Computed values

When the RbAgZrTe$_{2}$S (10$\bar{1}$) surface in P2$_{1}$/m is calculated with DFT-r2SCAN (remark: may be polar), the surface energy is 0.5 J/m2.
When the RhCuAl$_{2}$ (221) surface in Cmme is calculated with DFT-r2SCAN, the work function is 4.6 eV.
We ran r2SCAN+rVV10 on CsHf2Te3Se in P21/m and found that its volume is 36 Å³/atom.
When cubic Cs2ScInF6 in Fm-3m is calculated with DFT-r2SCAN, the theoretical band gap is 4.4 eV.
When MoHg$_{7}$As$_{6}$P$_{7}$ in R3 is calculated with DFT-HSE06, the theoretical band gap is 0.4 eV.
When SrZnGe in P6$_{3}$/mmc is calculated with DFT-r2SCAN, the mean energy of a set of vacancies is 1.80 eV.
We ran DFT-r2SCAN on FePd7 in I4/mmm and found that its formation energy is -0.1 eV/atom.
When cubic Y2O3 in Ia-3 is calculated with DFT-HSE06, the theoretical band gap is 5.7 eV. Experiment gives Y2O3 (Ia-3) a band gap of 5.6 eV (approximate value).
When orthorhombic BiB$_{3}$O$_{6}$ is calculated with r2SCAN+rVV10, the net magnetic moment is 0.0 μB/atom.
When L12 Pd$_{3}$Au in Pm$\bar{3}$m is calculated with DFT-r2SCAN (remark: the magnetic order is undecided), the largest atomic moment is 0.25 μB, the magnetisation is 0.14 T, the size of the spin polarisation at Fermi level is 34 % and the lead of parallel spins over the best other order is 3 meV per magnetic atom.
We ran DFT-r2SCAN on ThHfO$_{4}$ in I4$_{1}$/a and found that its volume is 13 Å³/atom.
When Bi$_{3}$Ru$_{3}$O$_{11}$ in Pn$\bar{3}$ is calculated with DFT-r2SCAN (remark: the magnetic order is undecided), the net magnetic moment is 0.0 μB/atom.
When the HfTi$_{2}$Si$_{6}$ (001) surface in Cmcm is calculated with DFT-r2SCAN, the work function is 4.5 eV.
We ran RPBE on the W$_{5}$TcAs$_{12}$ (001) surface in P$\bar{1}$ and found that its adsorption energy of H by RPBE is -0.01 eV, its adsorption energy of OH by RPBE is 0.38 eV and its adsorption energy of H less that of OH by RPBE is -0.39 eV.
We ran r2SCAN+U on Ni4Nb2O9 in Pbcn and found that its theoretical band gap is 2.8 eV.
We ran HSEsol on tsumgallite (GaO(OH)) and found that its volume is 8 Å³/atom. When it is measured, the volume is 8.21 Å³/atom (303 K, diffraction).
When YTh$_{2}$GeSi$_{4}$ in Amm2 is calculated with DFT-HSE06, the formation energy is -0.7 eV/atom.
When GaAl$_{3}$N$_{4}$ in Pmn2$_{1}$ is calculated with DFT-r2SCAN, the bulk modulus is 207 GPa.
When Ca$_{2}$MgCl$_{6}$ in C2/m is calculated with r2SCAN+rVV10, the formation energy is -2.6 eV/atom.
When Sr$_{4}$Zr$_{2}$TiO$_{8}$Se$_{2}$ in Pc is calculated with DFT-r2SCAN, the volume is 16 Å³/atom.
We ran DFT-HSE06 on LiCuAl$_{2}$Se$_{2}$S$_{2}$ in C2 and found that its formation energy is -1.1 eV/atom.
When the RaB$_{2}$O$_{4}$ (01$\bar{1}$5) surface in R$\bar{3}$ is calculated with r2SCAN+rVV10, the surface energy is 0.5 J/m2.
We ran DFT-HSE06 on GaV(P$_{2}$O$_{7}$)$_{2}$ in P2$_{1}$ and found that its theoretical least direct gap is 2.49 eV and its theoretical band gap with spin-orbit coupling is 2.49 eV.
When the (001) surface of Nb3WIr2Pt6 in C2 is calculated with DFT-r2SCAN, the surface energy is 2.1 J/m2.